Simulation summary

With r²SCAN+rVV10, we obtain for the neutral V_Ga defect in GaCu2Ni5 [I4/mmm] (32-atom cell, from the pure elements) (remark: doubtful: it includes the strain energy of another functional's geometry) a formation energy of 3.22 eV.

Calculations on the Al_Ti defect in PtTi3 [Pm-3n] (1 in 24) with r²SCAN+SOC yield a substitution energy of -0.19 eV.

With r²SCAN+SOC, we obtain for Y4SnSbSe2 [P2/m] a calculated band gap of 0.00 eV.

With r2SCAN meta-GGA, we obtain for the neutral V_O defect (site 1 of 2) in GaPtMg2O6 [R3] (40-atom cell) a density of states within about 0.4 eV of the Fermi level of 0.378 states/eV per atom.

With r2SCAN meta-GGA, we obtain for an AuKTe2(100) slab [P4/mbm] (12.1 Å film) an ionization energy of 5.29 eV.

With r2SCAN meta-GGA, we obtain for a CaSr4Ba(110) slab [P4/mmm] (13.3 Å film) a mean distance to the nearest neighbour of 4.082 Å, a distance between the film's outermost nuclei of 11.12 Å and a shortest distance between two atoms of 3.971 Å.

Calculations on NiCu6 [P-1] with r2SCAN meta-GGA yield a density of states within about 0.4 eV of the Fermi level of 0.453 states/eV per atom.

Calculations on the Sn_Sb defect (site 3 of 3) in Al4In2As3Sb3 [P3m1] (1 in 12) with DFT (PBEsol) (remark: doubtful: the moment doesn't fit the electron count, so bands are partly filled on this k-mesh) yield a net spin moment of the cell of 0.579 μB and a largest spin moment on one atom of 0.080 μB.

With PET-OMAD-S (machine-learned potential), we obtain for Cu5Pt [C2/m] a volume of 12.0 Å³/atom.

With r²SCAN+rVV10, we obtain for the Cd_Pd defect in PdTa [P4/nmm] (1 in 16) a substitution energy of 1.58 eV.

With DFT (PBEsol), we obtain for a CuHf2Ge(010) slab [P21/m] (11.2 Å film) a work function of 3.89 eV.

With r²SCAN+SOC, we obtain for a neutral Nb vacancy (16-fold site) in Ta2Nb4Si5 [C2/c] (44-atom cell, from the pure elements) (remark: doubtful: it includes the strain energy of another functional's geometry) a formation energy of 3.09 eV.

Calculations on Ni6Pt3CuCo4 [P1] with HSE06 hybrid DFT yield a net magnetic moment of 1.03 μB/atom.

With DFT-LDA, we obtain for an AgCaSb(010) slab [Pnma] (9.1 Å film) an ionization energy of 3.93 eV.

With DFT (PBEsol), we obtain for a (10-11)-oriented film of SnFe (about 8 Å thick, with Pb for the outermost Sn) a calculated band gap of 0.00 eV.

In the lab, bulk Rh2Mo (ε, hexagonal, P63/mmc) shows a band gap of 0 eV (a metal, no gap). Calculations on a Rh2Mo(001) slab [Pnma] (12.3 Å film) with HSE06 hybrid DFT yield a calculated band gap of 0.00 eV.

Calculations on the P_Se defect (site 2 of 3) in Re2SSe3 [P-1] (1 in 18) with r²SCAN+D3(BJ)-ATM yield a net spin moment of the cell of 1 μB and a largest spin moment on one atom of 0.385 μB.

Calculations on neutral antisite vanadium on the Te sublattice (next to 3 Mn) in a sheet of Mn3VTe8 (36-atom cell, from the pure elements) with r2SCAN meta-GGA yield a formation energy of 2.19 eV.

Calculations on the Bi_Te defect (next to 4 Hg) in Hg2Cd2MgTe5 [F222] (1 in 15) with r2SCAN meta-GGA yield a lattice constant a of 6.532 Å, a lattice constant b of 6.512 Å, a lattice constant c of 33.11 Å, a mean distance from the doped site to its 4 nearest neighbours of 2.829 Å and a change in volume per atom of 0.468 %.

Calculations on the neutral Ga_As defect (site 2 of 3) in Al2Ga6N5As3 [P1] (32-atom cell) with r2SCAN meta-GGA yield a mean outward shift of the defect site's first shell of neighbours of -0.002 Å and a largest shift of a host atom of 0.123 Å.

Calculations on the neutral V_Ni defect (site 1 of 4) in Ni9MoTi2 [P4/mmm] (48-atom cell, from the pure elements) with DFT (PBEsol) yield a formation energy of 1.70 eV.

With PBEsol+DMFT, we obtain for the neutral Sb_V defect in VNbGe2Sb2 [P4mm] (24-atom cell) a largest lasting moment of a d shell in the paramagnet of 0.396 μB and a largest instantaneous moment of a d shell of 1.953 μB.

Calculations on the Ru_Fe defect in IrFeTi2 [Fm-3m] (1 in 8) with r2SCAN meta-GGA (remark: doubtful: it includes the strain energy of another functional's geometry) yield a substitution energy of -1.06 eV.

Calculations on FeCu2Pt2Pd4 [Imm2] with r2SCAN meta-GGA yield a formation energy of -0.16 eV/atom.

In the lab, Zn2BiVO6 (P-1) shows a band gap of 2.4 eV (powder, diffuse reflectance). With DFT-LDA, we obtain for Zn2BiVO6 [P-1] a calculated widest gap near the Fermi level of 2.865 eV and a calculated gap between filled and empty levels of 2.865 eV.

With MEAM (force field), we obtain for a Ni4Co(100) slab [C2/m] (7.1 Å film) a surface energy of 1.96 J/m2.

Calculations on a Pt6Mg5Ca(010) slab [Cmmm] (19.1 Å film) with HSE03 (remark: doubtful: it includes the strain energy of another functional's geometry) yield a surface energy of 1.49 J/m2.

With r2SCAN meta-GGA, we obtain for the neutral B_i defect in alpha-CTa2 [P-3m1] (27-atom cell) a density of states within about 0.4 eV of the Fermi level of 0.260 states/eV per atom.

Calculations on CoCuO3 [R-3] with HSE06 hybrid DFT yield a density of states within about 0.2 eV of the Fermi level of 0.521 states/eV per atom.

With HSE06 hybrid DFT, we obtain for the Re_Si defect in hexagonal Ti5Si3 (1 in 12) a substitution energy of 2.62 eV.

Calculations on Al6Co5 [C2/m] with optB86b-vdW yield a density of states within about 0.4 eV of the Fermi level of 0.455 states/eV per atom.

With r2SCAN meta-GGA, we obtain for a Sb6S2Te7(100) slab [C2/m] (8.3 Å film) an ionization energy of 4.93 eV.